Compound, Symmetry, System, experimental value, Method, Remark, Result
Bi2Mg10Te7, C2, -, -, HSE06 hybrid DFT, -, calculated direct gap Eg^dir 2.21 eV
Pd2InF7, P-1, -, -, r2SCAN meta-GGA, -, formation energy -1.93 eV/atom
BiCo2GaO5, P21/c, -, -, r²SCAN+U+rVV10, -, calculated direct gap Eg^dir 2.67 eV
Mn4CoSiB2, I4/mcm, -, -, r2SCAN meta-GGA, -, formation energy -0.39 eV/atom
AuSi, P21/m, -, -, "the learned potential PET-MAD, at its own relaxed structure and not DFT's", -, volume V after geometry optimisation with a machine-learned force field 21.28 Å³/atom; MLIP formation energy (MLIP-relaxed structures) 0.196 eV/atom; machine-learned force field energy above the hull of competing phases at MLFF-optimised geometries 198 meV/atom
Na2NiH6, Fm-3m, -, -, r²SCANh, -, mean atomic volume 9.7 Å³/atom
La3V4Fe3, P4/nmm, -, -, r2SCAN meta-GGA, -, formation energy 0.00 eV/atom
V2O5, Cmcm, -, "V2O5 (Pmmn): smallest direct gap = 2.3 eV (powder, diffuse reflectance)", r²SCAN+rVV10, -, calculated direct gap Eg^dir 2.18 eV
TiWN2, Imm2, -, -, r2SCAN meta-GGA, -, calculated Eg 0.00 eV
LiAlCr4S8 (100), F-43m, -, -, r2SCAN meta-GGA, may be polar, surface energy per unit area 0.69 J m-2
CaVO3F, Pnma, -, -, r2SCAN meta-GGA, -, ρ 3.62 g/cc; signed distance to the hull of all other phases (positive above) -3 meV/atom; cohesive energy (E_coh) 5.87 eV/atom
Sc3Hf2Co2Pd4In2Sb3, I-4m2, -, -, r²SCAN+rVV10, -, highest magnetic moment on any atom 1.58 μB; net magnetization 0.00 T; absolute spin polarisation at the Fermi level 0.00 %; energy change from FM to the most stable non-FM ordering -8 meV per magnetic atom
ScAlP, I4/mmm, -, -, r²SCAN+rVV10, -, net magnetic moment μ 0.00 μB per atom
Mg2MnWN4, P63/mmc, -, -, HSE06 hybrid DFT, -, formation energy -0.76 eV/atom
Fe2CoPt (102), P4/mmm, -, -, r2SCAN meta-GGA, -, surface energy per unit area 2.31 J m-2
Ca2Y2O5, P-1, -, -, r2SCAN meta-GGA, -, ρ 4.06 g/cc; cohesive energy (E_coh) 6.43 eV/atom
CsRb2Au3Bi2, R-3m, -, -, r2SCAN meta-GGA, -, net magnetic moment μ 0.00 μB per atom
PtO2(NO2)(NO3), P21/m, -, -, r²SCAN+rVV10, -, formation energy -0.29 eV/atom
AlCr2Te4, P-3m1, -, -, r2SCAN meta-GGA, -, bulk modulus B 47 GPa
MgSc2WTe6, P1, -, -, r²SCAN+rVV10, -, mean atomic volume 29.3 Å³/atom
LaTiSbS6, Cmc21, -, -, r²SCAN+rVV10, -, ρ 4.03 g/cc; signed distance to the hull of all other phases (positive above) 133 meV/atom; cohesive energy (E_coh) 4.57 eV/atom
Sn2PO4, C2, -, -, r²SCAN+rVV10, -, "average voltage vs. Li down to 1.5 V 2.59 V; gravimetric Li capacity (1.5 V lower cut-off) 242 mAh/g; volume change on Li uptake down to 1.5 V 21 %; theoretical Sn redox share of the capacity, assuming full reduction 100 %"
TlPd2TiO5, P-3m1, -, -, r2SCAN meta-GGA, -, formation energy -1.43 eV/atom
Ba2Ru2ZnSb4, I4/mmm, -, -, r2SCAN meta-GGA, -, formation energy -0.41 eV/atom
SrI2 (011), Pbca, -, -, r²SCAN+rVV10, -, surface energy per unit area 0.33 J m-2
ScSi3N5, P21/m, -, -, r2SCAN meta-GGA, -, calculated Eg 3.17 eV
YMn2IrPd2, Pmmm, -, -, r2SCAN meta-GGA, -, bulk modulus B 136 GPa
Rh5AuC4, P21/m, -, -, r2SCAN meta-GGA, -, mean atomic volume 12.6 Å³/atom
Rb2LaF5 (011), Pnma, -, -, r2SCAN meta-GGA, -, surface energy per unit area 0.35 J m-2
Ba3Sn4Ge2, P3m1, -, -, r2SCAN meta-GGA, -, bulk modulus B 40 GPa
Hf2Re5Al3, R-3m, -, -, r2SCAN meta-GGA, -, formation energy -0.11 eV/atom
MgTe, Fm-3m, no spin, "MgTe (phase not stated): cohesive energy = 2.86 eV per atom (heats of formation); MgTe (wurtzite, P63mc): density = 3.85 g/cm³", r2SCAN meta-GGA, -, ρ 4.79 g/cc; cohesive energy (E_coh) 2.98 eV/atom